| Compound | Symmetry | System | Theory | Remark | Result | experiment |
|---|---|---|---|---|---|---|
| In3AlP2Sb2 | P3m1 | - | MACE-MPA-0 (machine-learned potential) | - | modulus of rigidity (Hill average) 18.81 GPa; aggregate Young's modulus Y (VRH) 50.57 GPa; elastic constant C11 77.57 GPa; elastic constant C12 42.86 GPa; elastic constant C13 35.86 GPa; elastic constant C33 103.7 GPa | - |
| Ti4TaV3Mn2 | #38 | - | HSE06 | - | density of states within about 0.4 eV of the Fermi energy 0.708 states/eV per atom | - |
| Nb2Ga | #139 | - | r2SCAN | - | mass density 8.257 g/cm3; ⟨d_NN⟩ 2.821 angstrom; a 3.438 angstrom; c 8.694 angstrom; average distance from the Ga site to its 10 nearest neighbors 2.840 angstrom | - |
| LaSF | #62 | - | r2SCAN | - | a 6.941 angstrom; unit-cell edge length b 4.221 angstrom; c 9.304 angstrom; mass density 4.629 g/cm3; ⟨d_NN⟩ 2.582 angstrom | LaSF (tetragonal PbFCl type, P4/nmm): density 5.581 g/cm³ (X-ray density) |
| Rb2AuBi | Cmcm | on the lattice of Rb2AgBi | PET-OMat-S (machine-learned potential) | - | lowest zone-center optical phonon frequency (negative if imaginary) 21.78 cm⁻¹ | - |
| Zr4S2Se5Te | P3m1 | - | BEEF-vdW | - | heat of formation -1.3 eV/atom | - |
| Ti4Cd | #69 | - | LDA (VWN) | - | density of states within about 0.4 eV of the Fermi energy 1.211 states/eV per atom | - |
| In4N2PAs | #82 | - | HSE06 | - | theoretical band gap 0.3 eV | - |
| WNbS4 | #187 | - | r2SCAN | - | density of states within about 0.2 eV of the Fermi energy 0.447 states/eV per atom | - |
| MnP-type PtSi | - | - | r2SCAN+SOC | - | atomic volume 15 A^3/atom | volume 14.95 Å³/atom (diffraction) |
| In3GaPAs3 | #160 | - | PET-OMAD-S (machine-learned potential) | without LO-TO splitting | top zone-centre optical mode 313 cm⁻¹ | - |
| SrLaAuIn | #216 | - | HSE06 | - | theoretical band gap 0.0 eV | - |